Calculated properties

formula	space group	case	theory	V/N [Å3/atom]	experimental value
cubic TaTi₂Ge	Fm3̄m, cubic	-	GGA-PBEsol	15.7	-
tetragonal Zr₂SiAsTe₂	P4̄m2, tetragonal	-	HSE06+D3(BJ)	21.0	-
Y2B	R-3m	-	GGA-PBEsol	24.1	-
tetragonal BiTi₂Zr₂Sb	I4mm, tetragonal	-	vdW-DF3-opt1	20.7	-
monoclinic Al₃Hf₆CN₂	C2/m, monoclinic	-	HISS	15.9	-
monoclinic Ag₂Pt₃Pd₃	C2/m, monoclinic	-	r²SCAN+D3(BJ)-ATM	15.4	-
rhombohedral HfBaTe₃	R3̄c, rhombohedral	-	r²SCAN	35.1	-
tetragonal GaAlIn₂S₄	I4̄2m, tetragonal	-	r²SCAN	23.4	-
tetragonal Pd₂SrP₄	I4/mmm, tetragonal	-	r²SCAN	19.4	-
CdZn4S4Se	R3m	-	LDA	20.3	-
tetragonal Cs₂SCl₄Br₂	I4/mmm, tetragonal	-	WC	30.0	-
wurtzite SiGe	P6₃mc, hexagonal	-	Tersoff (force field)	21.3	-
monoclinic W₂S₃Te	Pm, monoclinic	-	HSE06+D3	19.9	-
monoclinic Ga₂ZnS₂Te₂	C2, monoclinic	-	r²SCAN+D3(BJ)-ATM	25.5	-
Sc2AlN	P63/mmc	-	MACE-MPA-0 (machine-learned potential)	15.9	-
IrNi2Ge4	R-3m	-	GGA-PBEsol	15.0	-
orthorhombic Ga₂Al₂SbAs₃	Pmm2, orthorhombic	+1.5% biaxial strain in the (001) plane	GGA-PBEsol	24.6	-
rhombohedral SnNiF₆	R3̄, rhombohedral	at 2.5 GPa	MACE-MPA-0 (machine-learned potential)	12.6	SnNiF6 (R-3) at ambient pressure: volume = 13.18 Å³/atom (diffraction)
Sc2Se3	Pnma	-	HSE	21.1	-
trigonal AlIn₅Sb₆	P3m1, trigonal	-	HISS	33.4	-
monoclinic PNO	Cc, monoclinic	-	HSE	12.8	-
GeF4	I-43m	at 4 GPa	r²SCAN+rVV10+SOC	12.6	GeF4 (I-43m) at ambient pressure: volume = 16.50 Å³/atom (diffraction)
monoclinic Al₂ScYN₄	C2/m, monoclinic	+4.5% biaxial strain in the (001) plane	GGA-PBEsol	11.1	-
tetragonal In₂S₂Se	I4₁md, tetragonal	-	LDA	29.0	-